DFT results

cubic rubidium tungsten chloride Rb<sub>2</sub>WCl<sub>6</sub> (Fm-3m, No. 225), at a pressure of 1.5 GPa by MACE-MPA-0 (machine-learned potential) => volume 27.6 Å³/atom; vs expt.: Rb2WCl6 (Fm-3m) at ambient pressure: volume = 27.42 Å³/atom (293 K, diffraction)